First-principles data

SevenNet-l3i5 (machine-learned potential) predicts that the Ti-Au-In compound Ti4AuIn3 in P4/mmm, no. 123 has an atomic volume of 18.8 Å³ per atom. DFT-HSE06 gives Sc2SeTe in R3m, no. 160 an atomic volume of 22.8 Å³ per atom. DFT-PBEsol predicts that the Ir-Cu-Pt-Al compound Ir2CuPtAl4 in C222, no. 21 has an atomic volume of 13.7 Å³ per atom. DFT-HSE06 predicts that the Co-Au compound CoAu3 in R-3m, no. 166 has an atomic volume of 16.6 Å³ per atom. DFT-HSE06 predicts that the Sr-Cd-Bi compound SrCd2Bi2 in P-3m1, no. 164 has an atomic volume of 32.8 Å³ per atom. SevenNet-l3i5 (machine-learned potential) predicts that strontium zincate in R-3m, no. 166 has an atomic volume of 19.5 Å³ per atom. Experimentally, SrZnO2 (Pnma) has a volume of 13.90 Å³/atom (diffraction). DFT-PBEsol predicts that the gold titanium fluoride Au2TiF6 in P-31m, no. 162 has an atomic volume of 13.6 Å³ per atom. rev-vdW-DF2 predicts that the cesium gold iodide Cs3Au2I in Immm, no. 71 has an atomic volume of 52.5 Å³ per atom.